Simulation summary

perovskite lanthanum indium oxide | r²SCAN, quasi-harmonic to first order | direction-averaged linear expansion coefficient αL(300 K) computed with the r2SCAN functional: 7.8 ppm/K | average linear thermal expansion coefficient from 300 to 1000 K calculated with r2SCAN: 8.9 ppm/K | mode-averaged Grüneisen parameter at 300 K calculated with the r²SCAN functional: 1.48 | r2SCAN thermal pressure coefficient at 300 K: 3.63 MPa/K [observed: linear thermal expansion coefficient 8.4 10⁻⁶/K (polycrystal, 300 to 1100 K, quartz dilatometer)]
zinc orthosilicate phase III | r²SCAN, quasi-harmonic to first order | direction-averaged linear expansion coefficient αL(300 K) computed with the r2SCAN functional: 2.3 ppm/K | average linear thermal expansion coefficient from 300 to 1000 K calculated with r2SCAN: 3.7 ppm/K | mode-averaged Grüneisen parameter at 300 K calculated with the r²SCAN functional: 0.26 | r2SCAN thermal pressure coefficient at 300 K: 0.60 MPa/K [observed: Zn2SiO4 (R-3): linear thermal expansion coefficient 3.2 10⁻⁶/K (ceramic, 293 to 1273 K); Zn2SiO4 (willemite, R-3): Grüneisen parameter 0.52 (high-temperature limit, thermal expansion)]
tetragonal strontium tungsten oxide | r²SCAN, quasi-harmonic to first order | direction-averaged linear expansion coefficient αL(300 K) computed with the r2SCAN functional: 12.0 ppm/K | average linear thermal expansion coefficient from 300 to 1000 K calculated with r2SCAN: 13.0 ppm/K | mode-averaged Grüneisen parameter at 300 K calculated with the r²SCAN functional: 1.19 | r2SCAN thermal pressure coefficient at 300 K: 2.56 MPa/K [observed: linear thermal expansion coefficient 5.86 10⁻⁶/K (scheelite, in the basal plane, 303 K, X-ray powder diffraction)]
Hf₃Nb₂Ga₃ (P6₃/mcm) | r²SCAN, quasi-harmonic to first order | direction-averaged linear expansion coefficient αL(300 K) computed with the r2SCAN functional: 7.4 ppm/K | average linear thermal expansion coefficient from 300 to 1000 K calculated with r2SCAN: 7.7 ppm/K | mode-averaged Grüneisen parameter at 300 K calculated with the r²SCAN functional: 1.48 | r2SCAN thermal pressure coefficient at 300 K: 3.19 MPa/K | r2SCAN a-axis CTE at 300 K: 7.9 ppm/K | coefficient of thermal expansion αb in the b direction at 300 K calculated with r2SCAN: 7.9 ppm/K
Y₅BiTe₅ (C2/m) | r²SCAN+rVV10, quasi-harmonic to first order | direction-averaged linear expansion coefficient αL(300 K) computed with the r2SCAN functional: 10.8 ppm/K | average linear thermal expansion coefficient from 300 to 1000 K calculated with r2SCAN: 11.2 ppm/K | mode-averaged Grüneisen parameter at 300 K calculated with the r²SCAN functional: 1.30 | r2SCAN thermal pressure coefficient at 300 K: 1.67 MPa/K
double perovskite Sr₂InTaO₆ | r²SCAN, quasi-harmonic to first order | direction-averaged linear expansion coefficient αL(300 K) computed with the r2SCAN functional: 8.0 ppm/K | average linear thermal expansion coefficient from 300 to 1000 K calculated with r2SCAN: 9.2 ppm/K | mode-averaged Grüneisen parameter at 300 K calculated with the r²SCAN functional: 1.52 | r2SCAN thermal pressure coefficient at 300 K: 3.81 MPa/K
Ti₂In₂N (R-3m) | r²SCAN, quasi-harmonic to first order | direction-averaged linear expansion coefficient αL(300 K) computed with the r2SCAN functional: 9.6 ppm/K | average linear thermal expansion coefficient from 300 to 1000 K calculated with r2SCAN: 10.4 ppm/K | mode-averaged Grüneisen parameter at 300 K calculated with the r²SCAN functional: 1.44 | r2SCAN thermal pressure coefficient at 300 K: 3.19 MPa/K | r2SCAN a-axis CTE at 300 K: 8.0 ppm/K | coefficient of thermal expansion αb in the b direction at 300 K calculated with r2SCAN: 8.0 ppm/K
CaZrBi (P4/nmm) | r²SCAN+rVV10, quasi-harmonic to first order | direction-averaged linear expansion coefficient αL(300 K) computed with the r2SCAN functional: 11.2 ppm/K | average linear thermal expansion coefficient from 300 to 1000 K calculated with r2SCAN: 11.6 ppm/K | mode-averaged Grüneisen parameter at 300 K calculated with the r²SCAN functional: 1.37 | r2SCAN thermal pressure coefficient at 300 K: 1.98 MPa/K
tetragonal zirconium oxide | r²SCAN, quasi-harmonic to first order | direction-averaged linear expansion coefficient αL(300 K) computed with the r2SCAN functional: 10.6 ppm/K | average linear thermal expansion coefficient from 300 to 1000 K calculated with r2SCAN: 11.9 ppm/K | mode-averaged Grüneisen parameter at 300 K calculated with the r²SCAN functional: 2.02 | r2SCAN thermal pressure coefficient at 300 K: 5.58 MPa/K [observed: linear thermal expansion coefficient 10.5 10⁻⁶/K (tetragonal, ceramic, 303 to 873 K, Y2O3-stabilised (Y-TZP))]
CsCl-type nickel monoaluminide | r²SCAN, quasi-harmonic to first order | direction-averaged linear expansion coefficient αL(300 K) computed with the r2SCAN functional: 11.4 ppm/K | average linear thermal expansion coefficient from 300 to 1000 K calculated with r2SCAN: 12.4 ppm/K | mode-averaged Grüneisen parameter at 300 K calculated with the r²SCAN functional: 1.86 | r2SCAN thermal pressure coefficient at 300 K: 5.87 MPa/K [observed: linear thermal expansion coefficient 15.3 10⁻⁶/K (mean up to 1000 C)]
ScV₆Ge₆ (P6/mmm) | r²SCAN, quasi-harmonic to first order | direction-averaged linear expansion coefficient αL(300 K) computed with the r2SCAN functional: 10.9 ppm/K | average linear thermal expansion coefficient from 300 to 1000 K calculated with r2SCAN: 11.7 ppm/K | mode-averaged Grüneisen parameter at 300 K calculated with the r²SCAN functional: 1.96 | r2SCAN thermal pressure coefficient at 300 K: 4.93 MPa/K